{"compound": "rhombohedral SmBiTe3", "space_group": "R3m, #160", "method": "HSE06+D3", "remark": "4f levels left out", "computed Eg^dir [eV]": 1.27}
{"compound": "rhombohedral Bi2Sn3Te6", "space_group": "R-3m, #166", "method": "HSE06", "computed Eg^dir [eV]": 0.61, "computed band gap including spin-orbit coupling [eV]": 0.07, "calculated density [g/cm^3]": 6.88, "E_compound − E_competing phases [meV/atom]": 3}
{"compound": "tetragonal AgMgGaTe3", "space_group": "I-42d, #122", "method": "HSE06", "computed Eg^dir [eV]": 1.67, "computed band gap including spin-orbit coupling [eV]": 1.44}
{"compound": "HoRhO3 perovskite", "method": "HSE06", "remark": "4f levels left out", "computed Eg^dir [eV]": 2.70}
{"compound": "layered α-lithium aluminate", "method": "HSE06+D3", "computed Eg^dir [eV]": 9.03, "calculated density [g/cm^3]": 3.57, "E_compound − E_competing phases [meV/atom]": -112, "expt.": "density 3.41 g/cm³ (α)"}
{"compound": "cubic magnesium thiochromite", "space_group": "Fd-3m, #227", "method": "HSE06", "computed Eg^dir [eV]": 2.87}
{"compound": "cubic Mg2Ge3O8", "space_group": "P4_332, #212", "method": "HSEsol", "computed Eg^dir [eV]": 5.55, "computed band gap including spin-orbit coupling [eV]": 5.50, "calculated density [g/cm^3]": 4.77, "E_compound − E_competing phases [meV/atom]": 42}
{"compound": "monoclinic Hg2ZnS3", "space_group": "Cc, #9", "method": "HSE06", "computed Eg^dir [eV]": 1.20, "computed band gap including spin-orbit coupling [eV]": 1.19}
{"compound": "rhombohedral MgMnTi2O6", "space_group": "R3, #146", "method": "HSE06", "computed Eg^dir [eV]": 3.67, "calculated density [g/cm^3]": 4.29, "E_compound − E_competing phases [meV/atom]": 4}
{"compound": "triclinic Rb4In2S5", "space_group": "P-1, #2", "method": "HSE06", "computed Eg^dir [eV]": 3.15, "computed band gap including spin-orbit coupling [eV]": 3.14}
{"compound": "rhombohedral ZnIn2SnO6", "space_group": "R3, #146", "method": "HSE06", "computed Eg^dir [eV]": 3.05}
{"compound": "hexagonal Zn(SH)Br", "space_group": "P6_3mc, #186", "method": "HSE06", "computed Eg^dir [eV]": 4.39, "computed band gap including spin-orbit coupling [eV]": 4.18}
{"compound": "orthorhombic lithium cyanide", "space_group": "Pnma, #62", "method": "HSE06", "computed Eg^dir [eV]": 6.81}
{"compound": "rhombohedral MgIn2Se2S2", "space_group": "R-3m, #166", "method": "HSE06+D3", "computed Eg^dir [eV]": 2.25, "computed band gap including spin-orbit coupling [eV]": 2.19, "calculated density [g/cm^3]": 4.61, "E_compound − E_competing phases [meV/atom]": 13}
{"compound": "monoclinic Ga5P3Te3", "space_group": "Cc, #9", "method": "HSE06", "computed Eg^dir [eV]": 0.93, "calculated density [g/cm^3]": 5.01, "E_compound − E_competing phases [meV/atom]": 38}
{"compound": "orthorhombic Ba3Y2WO9", "space_group": "Immm, #71", "method": "HSE06", "computed Eg^dir [eV]": 3.54, "computed band gap including spin-orbit coupling [eV]": 3.48}
{"compound": "kyawthuite (BiSbO4)", "space_group": "C2/c", "method": "HSE06", "computed Eg^dir [eV]": 4.39, "computed band gap including spin-orbit coupling [eV]": 4.06, "calculated density [g/cm^3]": 8.25, "E_compound − E_competing phases [meV/atom]": -67}
{"compound": "triclinic Li3InNb8O22", "space_group": "P1, #1", "method": "r2SCANh", "computed Eg^dir [eV]": 1.93, "computed band gap including spin-orbit coupling [eV]": 1.86, "calculated density [g/cm^3]": 4.93, "E_compound − E_competing phases [meV/atom]": 54}
{"compound": "monoclinic disodium cyanamide", "space_group": "C2/m, #12", "method": "HSE06", "computed Eg^dir [eV]": 4.76}
{"compound": "GeSbSe", "space_group": "C2/m", "method": "HSE06", "computed Eg^dir [eV]": 1.15, "computed band gap including spin-orbit coupling [eV]": 0.58}
{"compound": "chalcopyrite-type CuPN2", "method": "r2SCANh", "computed Eg^dir [eV]": 3.31, "calculated density [g/cm^3]": 5.34, "E_compound − E_competing phases [meV/atom]": -18}
{"compound": "rhombohedral AlGeSe", "space_group": "R-3m, #166", "method": "HSE06", "computed Eg^dir [eV]": 1.43}
{"compound": "triclinic V2SiO5", "space_group": "P-1, #2", "method": "HSE06", "computed Eg^dir [eV]": 3.04, "calculated density [g/cm^3]": 4.20, "E_compound − E_competing phases [meV/atom]": 24}
{"compound": "orthorhombic iron(II,III) oxide", "space_group": "Imma, #74", "method": "r2SCAN+U", "computed Eg^dir [eV]": 0.58}
{"compound": "trigonal DySnSbO6", "space_group": "P312, #149", "method": "HSE06", "remark": "4f levels left out", "computed Eg^dir [eV]": 5.02, "computed band gap including spin-orbit coupling [eV]": 4.88}
{"compound": "SrYCl5", "space_group": "C2/c", "method": "HSE06", "computed Eg^dir [eV]": 5.37}
{"compound": "tetragonal Ag2HgSiSe4", "space_group": "I-42m, #121", "method": "HSE06", "computed Eg^dir [eV]": 1.00}
{"compound": "rhombohedral Bi2TeS2", "space_group": "R3m, #160", "method": "HSE06+D3", "computed Eg^dir [eV]": 0.90, "computed band gap including spin-orbit coupling [eV]": 0.00, "calculated density [g/cm^3]": 7.52, "E_compound − E_competing phases [meV/atom]": 24}
{"compound": "orthorhombic InAlO2", "space_group": "Pbca, #61", "method": "HSE06", "computed Eg^dir [eV]": 1.18, "computed band gap including spin-orbit coupling [eV]": 1.19, "calculated density [g/cm^3]": 4.64, "E_compound − E_competing phases [meV/atom]": 200}
{"compound": "orthorhombic K2Th2Se5", "space_group": "Cmce, #64", "method": "HSE06", "computed Eg^dir [eV]": 1.48, "computed band gap including spin-orbit coupling [eV]": 1.25}
{"compound": "rhombohedral gallium(II) sulfide", "space_group": "R-3m, #166", "method": "HSE06", "computed Eg^dir [eV]": 2.40, "computed band gap including spin-orbit coupling [eV]": 2.37, "expt.": "GaS (3-layer polytype, R-3m): band gap 2.55 eV (film, room-temperature photoluminescence)"}
{"compound": "pyrochlore gadolinium zirconate", "method": "HSE06", "computed Eg^dir [eV]": 4.79, "calculated density [g/cm^3]": 6.87, "E_compound − E_competing phases [meV/atom]": 15}